DFT results

## CsSbF4(100) surface (C2, #5), 3.8 Å film
HSE06 results
calculated minimum direct energy gap: 5.889 eV

## MoTe2 (P-6m2, #187), ultrathin sheet, 4 layers
HSE06 results
calculated minimum direct energy gap: 1.417 eV
lab value: bulk MoTe2 (P63/mmc): smallest direct gap = 1.06 eV (spectroscopic ellipsometry)

## ordered YSc0.5Ga0.5N2(010) surface (C2/m, #12), 8.1 Å film
r²SCAN+D3(BJ) results
calculated minimum direct energy gap: 1.235 eV

## ZnCu2Sr2O2S2(100) surface (I4/mmm, #139), 4.0 Å film
HSE06 results
calculated minimum direct energy gap: 1.104 eV

## Cd5S3SeTe (Imm2), (100) surface, 8.5 Å film
HSE06 results
calculated minimum direct energy gap: 1.839 eV

## Mg2SrO3(100) surface (Immm, #71), 5.0 Å film
HISS+SOC results
calculated minimum direct energy gap: 3.372 eV

## monoclinic Cu2SiS3
HSE06 results
calculated minimum direct energy gap: 2.479 eV
lab value: band gap = 2.56 eV (powder)

## ordered Ge0.5Si0.5O2(001) surface (P-42_1m, #113), 5.6 Å film
PBE0@PBE results
calculated minimum direct energy gap: 5.980 eV

## CoPS (P2_1/c, #14)
HSE06 results
calculated minimum direct energy gap: 1.822 eV

## Si2Te (Cmcm, #63), ultrathin sheet, 1 layer
HLE17 results
calculated minimum direct energy gap: 0.581 eV

## SnCdO2(100) surface (P2_1/m, #11), 11.9 Å film
HSE06 results
calculated minimum direct energy gap: 1.984 eV

## GeTe(100) surface (P4/m, #83), 11.1 Å film
HISS results
calculated minimum direct energy gap: 1.272 eV

## AlGa5P4As2(010) surface (Cm, #8), 11.7 Å film
PBEsol results
calculated minimum direct energy gap: 1.472 eV

## CdZn3S3Te (Cm), (010) surface, 9.9 Å film
HSE12s results
calculated minimum direct energy gap: 2.740 eV

## YHOSe (P2_1/m, #11)
HISS results
calculated minimum direct energy gap: 4.189 eV

## Sr2SbBr (R-3m), (11-20) surface, 7.1 Å film
HSE06 results
calculated minimum direct energy gap: 0.919 eV

## PtPdTe2Se2 (Pc), (010) surface, 6.5 Å film
HSE06 results
calculated minimum direct energy gap: 1.499 eV

## PdRbCsSe2(010) surface (Imm2, #44), 11.4 Å film
HSE06 results
calculated minimum direct energy gap: 1.474 eV

## ordered Sc0.25In0.5Ga0.25N(010) surface (Cm, #8), 8.0 Å film
HISS results
calculated minimum direct energy gap: 0.629 eV

## ordered In0.2Ga0.8As(010) surface (Cm, #8), 8.1 Å film
HSE12s results
calculated minimum direct energy gap: 1.887 eV
lab value: In0.2Ga0.8As (alloy, F-43m): band gap = 1.13 eV (film, 300 K, direct; epitaxial single crystal on (100) GaAs, n = 1e17-1e18 cm-3, electroreflectance)

## MgCdSeTe (Cc), (010) surface, 4.4 Å film
TM results
calculated minimum direct energy gap: 2.704 eV

## ordered GeS0.4Se0.4Te0.2(010) surface (Cm, #8), 7.8 Å film
HSE06 results
calculated minimum direct energy gap: 1.338 eV

## BeHgS2 (Pmn21), (100) surface, 5.5 Å film
LDA results
calculated minimum direct energy gap: 2.103 eV

## TiPtSe4 (C2/m), sheet, 1 layer
optB88-vdW results
calculated minimum direct energy gap: 0.836 eV

## SnFBr (P2_1/m, #11), ultrathin sheet, 3 layers
HSE06 results
calculated minimum direct energy gap: 4.253 eV

## Al2NP(11-20) surface (R3m, #160), 3.5 Å film
PBEsol results
calculated minimum direct energy gap: 2.804 eV

## Al2GaP3(110) surface (C222_1, #20), 5.2 Å film
HISS results
calculated minimum direct energy gap: 2.806 eV

## InYSe3 (P3m1, #156), ultrathin sheet, 1 layer
HSE06+D3(BJ) results
calculated minimum direct energy gap: 1.153 eV

## Ga6Te2Se3S (Cm, #8), ultrathin sheet, 2 layers
LDA results
calculated minimum direct energy gap: 1.440 eV

## Ga3In2N3As2(010) surface (Cm, #8), 5.4 Å film
r2SCAN results
calculated minimum direct energy gap: 1.064 eV

## SiO2, slab cut parallel to the (10-11) plane, about 14 Å thick, with Se for the outermost O
WC results
calculated minimum direct energy gap: 1.278 eV

## Cd2MgSSe2(010) surface (Cmc2_1, #36), 10.9 Å film
HISS results
calculated minimum direct energy gap: 3.016 eV